We ran RPBE on NaAg2NbS4 (I-42m, No. 121) and found that its calculated band gap is 0.82 eV.
We ran r2SCAN meta-GGA on Ta2NbC3 (P-62m, No. 189) and found that its heat of formation is -0.24 eV per atom.
We ran HSE06 hybrid DFT on a free-standing 2D crystal of As3In2GaSe6Te3 and found that its calculated band gap is 0.98 eV.
We ran DFT (PBEsol) on Cr5B3 (I4/mcm, No. 140) (-3.6% uniaxial strain along [001], other dimensions held) and found that its electronic density of states near the Fermi level (within about 0.4 eV) is 0.731 states/eV per atom.
When AlBP2 (P3m1, No. 156) is calculated with PBE+D3, the atomic volume is 15.9 A^3/atom.
We ran vdW-DF-C09 on cubic perovskite lead metastannate (Pm-3m, No. 221) (+1% uniaxial strain along [001]) and found that its calculated band gap is 0.98 eV. Measurements on unstrained PbSnO3 (Fd-3m) find a band gap of 2.8 eV (powder, UV-vis diffuse reflectance).
When CaMgAsI (Pmm2, No. 25) (+3% biaxial strain in the (001) plane) is calculated with DFT-LDA, the calculated direct band gap is 1.205 eV.
We ran DFT (PBE) on Sc3AlN4 (Cmmm, No. 65) (-0.8% biaxial strain in the (001) plane) and found that its calculated band gap is 0.19 eV.
When ScGa2AlN4 (P-42m, No. 111) is calculated with DFT (PBE), the lowest zone-center optical phonon frequency (negative if imaginary) is 180.1 1/cm, the relative permittivity εr (electronic contribution, averaged over directions) is 6.033, the long-wavelength index of refraction (isotropic average) is 2.456 and the optical birefringence (extraordinary minus ordinary) is -0.025.
We ran GLLB-SC on TiHfO4 (Cmmm, No. 65) (-1.6% biaxial strain in the (001) plane) and found that its calculated direct band gap is 4.478 eV.
We ran GFN1-xTB (tight binding) on GeSnSi4N8 (P1, No. 1) (+1.2% uniaxial strain along [100]) (remark: doubtful) and found that its hole eff. mass (directional harmonic avg.) is 3.392 m_0.
We ran vdW-DF-cx on WAg3 (I4/mmm) and found that its electronic density of states near the Fermi level (within about 0.2 eV) is 0.989 states/eV per atom and its mean Fermi speed is 2.175 10⁵ m/s.
We ran DFT (PBEsol) on GeSi2O6 (C2, No. 5) (-1.5% uniaxial strain along [001]) (remark: doubtful) and found that its hole eff. mass (directional harmonic avg.) is 3.252 m_0.
When LaYAl2O6 (I-42m, No. 121) is calculated with optB86b-vdW, the electron band mass is 0.66 m_0.
When senarmontite (antimony sesquioxide) (+0.5% biaxial strain in the (001) plane) is calculated with rev-vdW-DF2, the atomic volume is 17.2 A^3/atom. Experiment gives unstrained Sb2O3 (Fd-3m) a volume of 17.34 Å³/atom (diffraction).
We ran DFT (PBE) on Mg (Im-3m) and found that its atomic volume is 22.9 A^3/atom. In experiments on Mg (P63/mmc), the volume is 23.79 Å³/atom (diffraction).